Computed values

Formula & Space group & Case & Method & Remark & Ionization potential [eV] & observed \\
\hline
BAs & P6$_3$/mmc & two-dimensional (2D) nanosheet, 3-layer slab & DFT (LDA) & - & 5.05 & - \\
AlBN$_2$ & - & film with its surfaces parallel to the (11$\bar{2}$0) planes, thickness ≈ 7 Å, indices referred to the ordered cell & DFT-r2SCAN & - & 5.12 & - \\
SnSiO$_4$ & Pmn2$_1$ & (100) surface, 7.4 Å thick & HSE06@PBE & - & 7.87 & - \\
Sn$_2$CdO$_3$ & C2/m & (100) surface, 9.1 Å thick & DFT-r2SCAN & - & 4.57 & - \\
MgTe$_3$ & P$\bar{4}$2$_1$m & (100) surface, 7.8 Å thick & DFT-HSE06 & doubtful: the cells may differ in a second way, such as a distortion that only some of them made, so their differences needn't come from the stated change & 5.57 & - \\
CdCaCl$_4$ & C2/m & two-dimensional (2D) nanosheet, 2-layer slab & PBE+D3 & - & 7.94 & - \\
BiSeCl & Pnma & (001) surface, 7.8 Å thick & DFT (LDA) & - & 6.27 & - \\
Pb$_5$SSe$_4$ & I4/mmm & (110) surface, 12.1 Å thick & RPBE & - & 4.24 & - \\
InN & - & (11$\bar{2}$0) surface, 5.3 Å thick & DFT-PBEsol & - & 5.26 & - \\
LiBSe$_2$ & P3m1 & (11$\bar{2}$0) surface, 5.3 Å thick & PBE+D3(BJ) & - & 5.04 & - \\
ZnCdTe$_2$ & P3m1 & (11$\bar{2}$0) surface, 6.6 Å thick & DFT-PBE & - & 5.46 & - \\
Ba2LaNbO6 & C2/m & (010) surface, 6.1 Å film & DFT-PBEsol & - & 4.65 & - \\
TiO$_2$(B) & C2/m & (001) surface, 12.7 Å thick & LAK & - & 7.31 & TiO2 (P42/mnm): ionisation energy = 7.36 eV (single crystal, (001) face, photoelectron spectroscopy) \\
Sc$_4$SeS$_5$ & - & neutral S vacancy defect (site 3 of 5) in a sheet, simulation box of 30 atoms & DFT-PBE & doubtful & 5.09 & - \\
Li$_3$PS$_4$ & I$\bar{4}$2m & (100) surface, 11.1 Å thick & DFT-PBEsol & - & 5.72 & - \\
Li$_4$NH & - & film with its surfaces parallel to the (001) planes, approx. thickness 10 Å, Ag instead of the outermost Li & DFT-PBEsol & - & 4.80 & - \\
monoclinic InSe & C2/m & two-dimensional (2D) nanosheet, layer number N = 1 & HSE06@PBE & - & 5.83 & - \\
BiSb$_3$Se$_2$Te$_4$ & Pm & two-dimensional (2D) nanosheet, 2-layer slab & PBE+rVV10L & - & 4.86 & - \\
WSTe & - & neutral S vacancy defect in a sheet, simulation box of 36 atoms & DFT-r2SCAN & doubtful & 4.21 & - \\
2H-SiC & P6$_3$mc & (10$\bar{1}$0) surface, slab thickness 8.0 Å, H-passivated & rev-vdW-DF2 & - & 5.17 & - \\
PbBr$_2$ & Cmce & two-dimensional (2D) nanosheet, layer number N = 1 & HSE06@PBE & - & 7.56 & - \\
In$_2$SrP$_2$ & P6$_3$/mmc & (11$\bar{2}$0) surface, 8.2 Å thick & DFT-PBE & - & 3.32 & - \\
PtNa$_2$O$_2$ & Immm & (010) surface, 9.3 Å thick & DFT-PBE & - & 2.82 & - \\
diamond cubic Si & Fd-3m & (110) surface, 15.4 Å film, hydrogen-capped & revTPSS & - & 4.72 & - \\